Formula  Symmetry  System  Functional  Remark  Result  experimental value
Ba2HgS2Br2  C2/m  -  SevenNet-0 (machine-learned potential)  -  elastic Debye temperature 91.43 K  -
LaTiCu2Ga  I-4m2  -  DFT-PBEsol  doubtful  resistivity from phonons at 300 K (in the basal plane) 83.15 μΩ cm; resistivity from phonons at 300 K (along c) 97.56 μΩ cm; electron-phonon coupling constant λ 0.324; electrons' mean free path at 300 K 2.985 nm  -
Mg2Zn2S3Te  Amm2  -  DFT-PBEsol  -  volume 23.0 Å³ per atom  -
LaIrCo2  C2/m  -  DFT-HSE06  -  density of states within about 0.2 eV of the Fermi level 0.347 states/eV per atom; spin polarisation near the Fermi level 4.71 %; largest spin moment on one atom 2.063 μB  -
Hf3Ti2In  Cmmm  -  DFT-PBEsol  -  formation energy -0.08 eV per atom  -
Rb4PdPtH4  Cmmm  -  PET-MAD-S 1.6 (machine-learned potential)  without LO-TO splitting  highest zone-center phonon 1940 cm⁻¹  -
Zn8SeTe7  P-4m2  -  DFT-PBEsol  -  bulk modulus 52 GPa  -
yttrium indium oxide  Pna2_1  -  DFT-PBEsol  -  volume 12.9 Å³ per atom  YInO3 (P63cm): volume 13.86 Å³/atom (diffraction)
BaMn2Sb2  I4/mmm  +2% [100] uniaxial strain  MS-B86bl  not the ground state  magnetic moment 1.59 μB per atom  -
zirconium diselenide  C2/m  lattice fixed to that of ZrS2  DFT-r2SCAN  -  mean distance to the nearest neighbour 2.619 Å; mean distance from the Se site to its 3 nearest neighbours 2.628 Å  -
magnesium cyanamide  R-3m  -1% [11-20] uniaxial strain  DFT-HSE06  -  theoretical smallest direct gap 5.944 eV  -
Mg2ZnN2  I4/mmm  -3.6% biaxial strain in the (100) plane  vdW-DF-cx  -  theoretical band gap 0.00 eV  -